SiO2 (Cm): calculated and measured properties

Volume
- experiment: 18.43 Å³/atom (298 K, diffraction)
- calculated, MACE-MPA-0 (machine-learned potential): 19.33 Å³/atom
- calculated, non-SCC DFTB (tight binding): 17.53 Å³/atom
- calculated, r2SCAN+rVV10: 18.32 Å³/atom
- calculated, r2SCAN: 18.79 Å³/atom
- calculated, PBE: 19.31 Å³/atom